| Crystal | Symmetry | System | Method | Remark | Result | experimental value |
|---|---|---|---|---|---|---|
| Mn6Co5Ni | Immm | (001) surface, 18.0 Å film | BEEF-vdW | doubtful: it includes the strain energy of another functional's geometry | E_surf 2.48 J/m2 | - |
| Cd3SSeTe | Cc | (010) surface, 3.8 Å film | DFT (PBEsol) | - | ionization energy 5.56 eV | - |
| ScCl | R-3m | sheet, 1 layer | r2SCAN+rVV10 | - | vacuum work function 4.41 eV | - |
| ordered Cd0.25Zn0.75S0.5Se0.5(010) | Cm, no. 8 | thickness t = 7.9 Å | r2SCAN meta-GGA | - | conduction band minimum below the vacuum level 3.71 eV | - |
| scandium bismuth oxide ScBiO4 | P2/c, no. 13 | (001) slab, thickness t = 5.3 Å | HISS | - | calculated min. direct gap 3.176 eV | - |
| Bi2Cu2LaS2O4 | I4/mmm, no. 139 | neutral S vacancy (VS), 33-atom simulation cell | DFT-LDA | - | DOS within ~0.4 eV of EF 0.256 states/eV per atom | - |
| tin aluminum oxide SnAl2O4 | Ama2, no. 40 | neutral Sn vacancy (VSn), 42 atoms per supercell, pure elements as reference | rMS-RPBEl | doubtful: it includes the strain energy of another functional's geometry | formation enthalpy 3.86 eV | - |
| LiLaGe2 | Pnma | neutral Li vacancy, 32-atom cell | r2SCAN+rVV10+SOC | - | DOS within ~0.4 eV of EF 0.249 states/eV per atom | - |
| Hf2Zr2S5Se3 | P3m1 | As substituting for S (site 5 of 5), 1 in 15 | DFT (PBEsol) | doubtful: it includes the strain energy of another functional's geometry | substitutional energy 2.79 eV | - |
| copper tin telluride Cu2SnTe3 | Cm, no. 8 | Ag at the Cu position (AgCu), 1 out of 10 | HSE06 hybrid DFT | doubtful: it includes the strain energy of another functional's geometry | substitutional energy 0.14 eV | - |
| bismuth gallium oxide BiGaO3 | P2_1/c, no. 14 | (001) slab, thickness t = 3.8 Å | DFT (PBEsol) | - | conduction band minimum below the vacuum level 2.67 eV | - |
| ordered Mg0.25Cd0.5Hg0.25Te | Amm2, no. 38 | Ga at the Cd position (GaCd), 1 out of 8 | HSE06 hybrid DFT | - | calculated largest gap near EF 0.885 eV; calculated gap between the highest occupied and lowest unoccupied levels 0.000 eV | - |
| intermetallic YScIr(001) | Pnma, no. 62 | thickness t = 4.3 Å | HSEsol | - | calculated band gap Eg 0.00 eV | - |
| intermetallic MoRu7Co2 | Cm, no. 8 | neutral Ru vacancy (VRu) (site 7 of 7), 30 atoms per supercell, pure elements as reference | HSE06 hybrid DFT | doubtful: it includes the strain energy of another functional's geometry | formation enthalpy 2.54 eV | - |
| Cd6SSe2Te3 | Pmm2 | neutral Cu interstitial, 24-atom cell | r2SCAN meta-GGA | - | maximum atomic displacement in the host lattice 0.181 Å | - |
| intermetallic NiGa2Al | Cmcm, no. 63 | - | HSE06 hybrid DFT | - | calculated band gap Eg 0.00 eV | - |
| Ti3Ir2In3 | P-62m | (10-10) surface, 6.3 Å film | HSE06 hybrid DFT | - | DOS within ~0.2 eV of EF 0.453 states/eV per atom | - |
| magnesium zinc oxide Mg3Zn4O7 | C2, no. 5 | neutral O vacancy (VO) (site 2 of 4), 28 atoms per supercell, pure elements as reference | DFT (PBEsol) | - | formation enthalpy 4.26 eV | - |
| corundum-type In2O3 | R-3c | (0001) surface, 7.3 Å film | WC | - | ionization energy 7.24 eV | In2O3 (Ia-3): ionisation energy 8.15 eV |
| Sb4O5Cl2 | P2_1/c, no. 14 | - | DSH | - | calculated largest gap near EF 4.291 eV; calculated gap between the highest occupied and lowest unoccupied levels 4.291 eV | band gap 3.38 eV (monoclinic, powder, UV-vis diffuse reflectance) |
| niobium vanadium carbide Nb2V2C3 | C2/m, no. 12 | (001) slab, thickness t = 5.0 Å | HSE03 | doubtful: it includes the strain energy of another functional's geometry | E_surf 2.43 J/m2 | - |
| intermetallic Sr4Sn2Bi5 | P-1, no. 2 | neutral Sn vacancy (VSn), 33 atoms per supercell, pure elements as reference | r2SCAN+SOC | doubtful: it includes the strain energy of another functional's geometry | formation enthalpy 0.48 eV | - |
| hafnium telluride HfTe3 | P2_1/m, no. 11 | - | HSE06 hybrid DFT | - | DOS within ~0.4 eV of EF 0.218 states/eV per atom | - |
| LaZnPO | P4/nmm | (101) surface, 3.6 Å film | HSEsol+SOC | - | ionization energy 4.37 eV | - |
| ordered PbS0.5Te0.25Se0.25 | - | sheet | DFT-LDA | doubtful | ionization energy 4.62 eV | - |
| tungsten titanium molybdenum sulfide WTiMo2S8 | P3m1, no. 156 | neutral S vacancy (VS) (site 2 of 8), 36-atom simulation cell | rVV10 | - | DOS within ~0.4 eV of EF 0.218 states/eV per atom | - |
| Bi(10-10) | P6_3/mmc, no. 194 | thickness t = 9.3 Å | PBEsol+D3(BJ) | doubtful: it includes the strain energy of another functional's geometry | E_surf 0.46 J/m2 | Bi (phase not stated): mean surface energy 0.55 J/m² (523 K) |
| barium titanium ruthenium oxide Ba2TiRuO6 | P4/mmm, no. 123 | P at the O position (PO) (next to 2 Ru), 1 out of 18 | r2SCAN meta-GGA | - | DOS within ~0.4 eV of EF 0.265 states/eV per atom | - |
| Rb2PdBr2ClI | Amm2 | - | HSE06 hybrid DFT | - | calculated band gap Eg 2.40 eV | - |
| ordered Ge1.75Si1.25C | P1, no. 1 | - | r2SCAN meta-GGA | - | cell parameter a 3.515 Å; unit cell dimension b 6.243 Å; c 12.16 Å | - |
| calcium lanthanum arsenide CaLa2As2 | P4/mbm, no. 127 | (100) slab, thickness t = 4.0 Å | PET-OMat-S (machine-learned potential) | - | E_surf 1.01 J/m2 | - |
| intermetallic Mg14YMn | P-6m2, no. 187 | - | DFT (PBEsol) | - | cell parameter a 6.404 Å; c 10.13 Å | - |